Within EAM (force field), TiCoCu in Imma, No. 74 is found to have a compression modulus of 142 GPa.

titanium monosilicide in F4̄3m, No. 216 (under an applied pressure of 12 GPa) was studied in PBE (remark: without LO-TO splitting), where its highest phonon wavenumber at q = 0 (without LO–TO splitting) equals 388 1/cm.

SrCaS₂ in R3̄m, No. 166 was studied in SCAN, where its average volume per atom equals 25 Å³/atom.

Within GW (G0W0@PBE), La₂AsF₂Cl in P4mm, No. 99 is found to have a theoretical bandgap of 0.8 eV.

Within PBE+D3(BJ), AgCu₂Au in P3m1, No. 156 is found to have a theoretical bandgap of 0.0 eV.

HfZrTiN3 in P-6m2 (+0.5% biaxial strain in the (0001) plane) was studied in LDA, where its electronic DOS in a window of about ±0.4 eV centered on the Fermi energy equals 0.297 states/eV per atom.

Within PET-OMat-S (machine-learned potential), ZrWAlC in P6̄m2, No. 187 (under an applied pressure of 8 GPa) is found to have an average volume per atom of 14 Å³/atom.

Within PET-OMAD-S (machine-learned potential), B2 LaMg in Pm-3m is found to have an average volume per atom of 30 Å³/atom. Measurements on it find a volume of 31.17 Å³/atom (diffraction).

Al₄P₃As in Amm2, No. 38 (lattice parameters set to Ga₄P₃As values) was studied in LDA, where its theoretical bandgap equals 1.1 eV.

Li₂CuS₂ in P4̄m2, No. 115 (P4̄m2 atomic arrangement with 67% mixed pairs) was studied in vdW-DF2, where its average volume per atom equals 19 Å³/atom.

MgZnO₂ in Cm, No. 8 was studied in PBE (remark: doubtful: it includes the strain energy of another functional's geometry), where its heat of formation equals -2.0 eV atom⁻¹.

Ag3Cu5O4 in C2 was studied in MACE-MPA-0 (machine-learned potential), where its heat of formation equals -0.4 eV atom⁻¹.

WSO6 in I4/mmm (at 7.5 GPa) was studied in PBEsol, where its cell length a equals 4.912 Å, its unit-cell parameter c equals 14.08 Å, its ρ equals 6.096 g/cm^3 and its mean nearest-neighbor separation equals 1.656 Å.

VTi₃Si₄ in Pm, No. 6 was studied in PBE, where its mean V-site bond distance (CN = 7) equals 2.575 Å.

FeInF₅ in Cmcm, No. 63 was studied in r²SCAN, where its maximum local spin moment equals 3.720 μB.

AlGa₃P₄ in R3m, No. 160 was studied in PBE+D3(BJ), where its heat of formation equals -0.5 eV atom⁻¹.